First-principles data

With GGA-PBEsol, we obtain for Mn2AlAs3 (P-6m2) (at 3 GPa) a magnetic moment per atom of 0.9 μB/atom.

Calculations on ordered Ta0.6Nb0.4C (No. 12) (ε_[010] = +1%, uniaxial) with r²SCAN yield a density of electronic states g(E) within roughly 0.2 eV on either side of the Fermi level of 0.321 states/eV per atom, an elastic strain energy of 1.756 meV per atom and an applied uniaxial stress (σ > 0 for tension) of 5.100 GPa.

With HSE, we obtain for BaTiO2S (No. 6) a computed minimum direct band gap of 2.814 eV.

Calculations on t-selenium with rev-vdW-DF2 yield a ΔE relative to P21/c of -64.22 meV per atom.

Calculations on KCNTe (No. 57) with GGA-PBEsol (remark: without LO-TO splitting) yield a highest-frequency Γ mode without LO–TO splitting of 2037 1/cm.

Calculations on Sb2B3N5 (No. 160) with LAK yield a density of electronic states g(E) within roughly 0.2 eV on either side of the Fermi level of 0.262 states/eV per atom.

Experimentally, BiPO4 (P21/m) at ambient pressure has a volume of 13.44 Å³/atom (diffraction). Calculations on bismuth(III) phosphate (BiPO4) (No. 63) (external pressure of 3 GPa) with PET-OMAD-S (machine-learned potential) yield a cell volume per atom of 13 Å3/atom.

Calculations on cesium cobalt trichloride (CsCoCl3) (No. 194) with GGA-PBEsol (remark: doubtful: it includes the strain energy of another functional's geometry) yield a formation energy from the elements of -1.2 eV atom⁻¹.

Calculations on Mo2AsP (P-6m2) with GGA-PBEsol (remark: without LO-TO splitting) yield a highest-frequency Γ mode without LO–TO splitting of 424 1/cm.

Calculations on PdNi3Si2 (P-3m1) with WC yield a density of electronic states g(E) within roughly 0.2 eV on either side of the Fermi level of 0.560 states/eV per atom.

With LAK, we obtain for a two-dimensional crystal of platinum diselenide (PtSe2) an electron affinity (EA) of 4.4 eV.

Calculations on Ni6MnS8 (No. 225) with GGA-PBEsol (remark: doubtful: it includes the strain energy of another functional's geometry) yield a formation energy from the elements of -0.4 eV atom⁻¹.

With optB88-vdW, we obtain for thortveitite-type lutetium pyrosilicate ((001) in-plane biaxial strain of +2%) (remark: doubtful) a direction-averaged hole mass mh (harmonic mean) of 2.039 mₑ.

With DFT-LDA, we obtain for GaAl2As3 (No. 44) (ε_[100] = -2.4%, uniaxial) a cell volume per atom of 22 Å3/atom.

With DFT-LDA, we obtain for PdCo2Si6 (No. 164) ((10-10) in-plane biaxial strain of -1.5%) a lattice parameter c of 9.612 Å, a mass per unit volume of 5.506 g/cm³, a mean nearest-neighbour distance of 2.270 Å, a minimum distance from Pd to its nearest neighbors of 2.413 Å, a longest Pd–X distance (X = first-shell neighbor) of 2.562 Å and a strain along the (10-10) plane normal of 1.973 %.

Calculations on Pd2Ni2GeSi3 (Pm) (+1.5% biaxial strain in the (001) plane) with GGA-PBEsol yield a cell volume per atom of 14 Å3/atom.